[revPBE] PdSeS (Pca2_1, no. 29), (010)-oriented surface, d_slab = 11.4 Å (remark: doubtful: the gap is so narrow that the bands may be crossed or inverted): calculated smallest valence-to-conduction band gap at the same k-point = 0.126 eV [experimental value: bulk PdSeS (alloy, Pbca): band gap = 0.65 eV]
[HSE06@PBE] indium aluminum nitride InAl2N3 (P3m1, no. 156), (11-20)-oriented surface, d_slab = 8.1 Å: calculated smallest valence-to-conduction band gap at the same k-point = 2.135 eV
[PBEsol+D3(BJ)] CdZn2S3 (I-4m2), (100) surface, 3.9 Å film: calculated smallest valence-to-conduction band gap at the same k-point = 2.515 eV
[LDA] magnesium zinc selenide MgZnSe2 (P6_3mc, no. 186), (10-10)-oriented surface, d_slab = 7.2 Å: calculated smallest valence-to-conduction band gap at the same k-point = 2.085 eV
[HSE06@PBE] Ruddlesden-Popper barium orthoplumbate (I4/mmm, no. 139), (001)-oriented surface, d_slab = 13.3 Å: calculated smallest valence-to-conduction band gap at the same k-point = 3.068 eV
[r2SCAN] NaYF4 (R-3m), (11-20) surface, 7.7 Å film: calculated smallest valence-to-conduction band gap at the same k-point = 6.994 eV
[r2SCAN] Hg2AsI (R3m, no. 160), (11-20)-oriented surface, d_slab = 8.9 Å: calculated smallest valence-to-conduction band gap at the same k-point = 1.545 eV
[PBE+D3(BJ)] InOCl (Pmmn), sheet, 1 layer: calculated smallest valence-to-conduction band gap at the same k-point = 2.917 eV
[HSEsol] CdGeAs2 (cadmium germanium arsenide), (110) thin film, thickness t ≈ 8 Å (ordered-cell indices): calculated smallest valence-to-conduction band gap at the same k-point = 1.404 eV
[HSE06] GeSb2Se2Te2 (R3m, no. 160), two-dimensional (2D) nanosheet, 1L: calculated smallest valence-to-conduction band gap at the same k-point = 0.802 eV
[HSE06] Mg2SnSiN4 (I-4, no. 82), (100)-oriented surface, d_slab = 11.8 Å: calculated smallest valence-to-conduction band gap at the same k-point = 0.725 eV
[PBE] lithium niobium bismuth oxide Li2NbBiO6 (R-3, no. 148), (11-20)-oriented surface, d_slab = 7.9 Å: calculated smallest valence-to-conduction band gap at the same k-point = 0.915 eV
[rev-vdW-DF2] BN (P-6m2), sheet, 1 layer: calculated smallest valence-to-conduction band gap at the same k-point = 4.690 eV [experimental value: BN (hexagonal (h-BN), P63/mmc): smallest direct gap = 6.45 eV (film, doped, 300 K, photocurrent excitation spectroscopy)]
[vdW-DF2] In2GaAs2Sb (Imm2, no. 44), (100)-oriented surface, d_slab = 6.5 Å: calculated smallest valence-to-conduction band gap at the same k-point = 0.779 eV
[HSE06@PBE] CaCd2Sb2 (P-3m1), (10-11) surface, 14.2 Å film: calculated smallest valence-to-conduction band gap at the same k-point = 1.142 eV
[PBEsol] Cs2TeCl6 (cesium tellurium chloride) (Fm-3m, no. 225), (111)-oriented surface, d_slab = 17.4 Å: calculated smallest valence-to-conduction band gap at the same k-point = 2.465 eV
[HSE06@PBE] KInTe2 (I4/mcm), (101) surface, 5.7 Å film: calculated smallest valence-to-conduction band gap at the same k-point = 2.632 eV
[PBE] Ag2ClBr (R-3m, no. 166): calculated smallest valence-to-conduction band gap at the same k-point = 0.705 eV
[PBE] InGaS3 (R32): calculated smallest valence-to-conduction band gap at the same k-point = 0.369 eV [experimental value: InGaS3 (P61): band gap = 2.73 eV (imaging spectroscopic ellipsometry)]
[HSE06] As2Se3 (arsenic triselenide) (R-3m, no. 166): calculated smallest valence-to-conduction band gap at the same k-point = 0.511 eV [experimental value: As2Se3 (phase not stated): smallest direct gap = 2.2 eV (single crystal, optical absorption and photoconduction)]
[r2SCAN+D3(BJ)-ATM] ScInN2 (P3m1): calculated smallest valence-to-conduction band gap at the same k-point = 1.822 eV
[HSE06@PBE] Ge4S2SeTe (Pm, no. 6), two-dimensional (2D) nanosheet, 1L: calculated smallest valence-to-conduction band gap at the same k-point = 1.611 eV
[PBE0@PBE] wurtzite ZnTe (P63mc), (10-10) surface, 7.5 Å film: calculated smallest valence-to-conduction band gap at the same k-point = 3.256 eV [experimental value: ZnTe (P63mc): band gap = 2.3 eV (nanostructure, micro-photoluminescence of single nanowires at room temperature)]
[LDA] lead cadmium bromide PbCdBr4 (P2/m, no. 10), two-dimensional (2D) nanosheet, N = 2 layers: calculated smallest valence-to-conduction band gap at the same k-point = 2.905 eV
[HSEsol] α-quartz silica (P3_121, no. 152), (0001)-oriented surface, d_slab = 9.1 Å: calculated smallest valence-to-conduction band gap at the same k-point = 5.373 eV [experimental value: bulk SiO2 (P42/mnm): optical gap = 8.75 eV (single crystal, 290 K, optical absorption threshold)]
[PBEsol] KSbS2 (C2/c, no. 15), (001)-oriented surface, d_slab = 5.9 Å: calculated smallest valence-to-conduction band gap at the same k-point = 1.172 eV [experimental value: bulk KSbS2 (C2/c): band gap = 1.67 eV (polycrystal, 300 K, database entry flagged as not calculated)]
[HSE06] wurtzite ZnO (P63mc): calculated smallest valence-to-conduction band gap at the same k-point = 2.510 eV [experimental value: band gap = 3.2 eV (wurtzite)]
[HSE06@PBE] corundum-type In2O3 (R-3c), (10-11) surface, 6.9 Å film: calculated smallest valence-to-conduction band gap at the same k-point = 2.852 eV [experimental value: bulk In2O3 (cubic, Ia-3): band gap = 2.8 eV (direct)]
[HSE06] rutile titanium dioxide (P4_2/mnm, no. 136): calculated smallest valence-to-conduction band gap at the same k-point = 3.330 eV [experimental value: smallest direct gap = 3.2 eV (rutile)]
[LDA] chalcopyrite magnesium silicon phosphide, (110)-oriented surface, d_slab = 12.2 Å: calculated smallest valence-to-conduction band gap at the same k-point = 1.158 eV [experimental value: bulk MgSiP2 (chalcopyrite, I-42d): band gap = 2.03 eV (298 K, pseudodirect, E perpendicular to c, photoconductivity)]
[HSE06] calcium cadmium arsenide CaCd2As2 (P-3m1, no. 164), (11-20)-oriented surface, d_slab = 4.4 Å: calculated smallest valence-to-conduction band gap at the same k-point = 1.701 eV
[HSE06@PBE] AgSbSeTe (P3m1, no. 156), (11-20)-oriented surface, d_slab = 6.4 Å: calculated smallest valence-to-conduction band gap at the same k-point = 0.961 eV